First-principles data

compound	symmetry	case	method	remark	volume [Å³/atom]	experiment
ordered Zn₀.₅Hg₀.₅Se	No. 115	-	Stillinger-Weber (force field)	-	25.3	-
ScIn2AlO6	R3	-	SevenNet-l3i5 (machine-learned potential)	-	11.7	-
CdHf₂	No. 139	-	r2SCAN meta-GGA	-	21.5	-
As₃GaIn₅P₃	No. 156	-	DFT (PBEsol)	-	25.9	-
GeLi₈O₈Si	No. 38	+1.6% uniaxial strain along [010]	PET-OMAD-S (machine-learned potential)	-	9.3	-
AgAsNa	No. 194	-	PET-MAD-S 1.6 (machine-learned potential)	-	19.1	-
PdPtSi	No. 156	-	MACE-MPA-0 (machine-learned potential)	-	15.4	-
Co₄NiSi₁₀	No. 166	+3% biaxial strain in the (0001) plane	DFT (PBEsol)	-	13.1	-
ordered Ta₀.₄Nb₀.₆N	No. 187	+1.2% biaxial strain in the (0001) plane	SevenNet-l3i5 (machine-learned potential)	-	11.3	-
CdGeAs2	Amm2	+2% biaxial strain in the (001) plane	DFT (PBE)	-	27.2	-
Al₃AsGaP₃	No. 160	+2.4% uniaxial strain along [0001]	MACE-MPA-0 (machine-learned potential)	-	21.6	-
Ti2CSi	R-3m	+1.5% biaxial strain in the (10-10) plane	DFT (PBE)	-	13.4	-
AlBP2	P3m1	-2% biaxial strain in the (0001) plane	PET-OMat-S (machine-learned potential)	-	15.6	-
TaW2MoSe8	Pmm2	-	GFN1-xTB (tight binding)	-	18.8	-
AlBN₂	No. 156	-0.8% biaxial strain in the (0001) plane	SevenNet-l3i5 (machine-learned potential)	-	8.2	-
rhombohedral bismuth iron oxide	-	+2.4% biaxial strain in the (0001) plane	PET-OMat-S (machine-learned potential)	-	13.4	unstrained BiFeO3 (R3c): volume = 12.40 Å³/atom (10 K, diffraction)
Ta6RhPt	P4/mmm	-	DFT (PBEsol)	-	16.8	-
NiPt3Pd2Au2	Fmm2	-	EAM (force field)	-	14.9	-
SnSiO4	F-43m	-	DFT (PBEsol)	-	22.4	-
tetradymite-type Sb₂SeTe₂	-	-	PBE+D3(BJ)	-	29.7	volume = 30.32 Å³/atom (302 K, diffraction)
GePd₂Pt₂Si	No. 187	-	DFT-LDA	-	14.1	-
SrMnPb2	I4/mmm	-	DFT (PBE)	not the ground state	30.3	-
BGaInN₃	No. 156	-	DFT (PBE)	-	11.1	-
MoN₂Ru	No. 166	-	DFT (PBE)	-	10.0	-
Cs₂F₃H₃Pt	No. 42	-	optB88-vdW	-	19.0	-
cubic germanium(II) selenide	-	-1.5% biaxial strain in the (001) plane	DFT (PBEsol)	-	20.8	unstrained GeSe (Pnma): volume = 22.91 Å³/atom (diffraction)
rock-salt lithium chloride	-	-2% uniaxial strain along [111]	BLYP	-	17.6	unstrained LiCl (Fm-3m): volume = 17.00 Å³/atom (diffraction)
ordered ZnS₀.₈Se₀.₂	No. 160	+0.5% uniaxial strain along [1-100]	DFT (PBEsol)	-	19.9	-
Al₂Mo₃Nb₃	No. 155	-2% biaxial strain in the (0001) plane	DFT (PBE)	-	16.2	-
Fe3Co6InAl2	Immm	-2.4% biaxial strain in the (001) plane	DFT (PBEsol)	-	11.3	-
bcc elemental iron	No. 229	-	DFT (PBE)	-	11.4	volume = 11.78 Å³/atom (298 K, diffraction)
LaRu3Si2	P6/mmm	-	revTPSS	-	16.4	LaRu3Si2 (P63/m): volume = 16.55 Å³/atom (diffraction)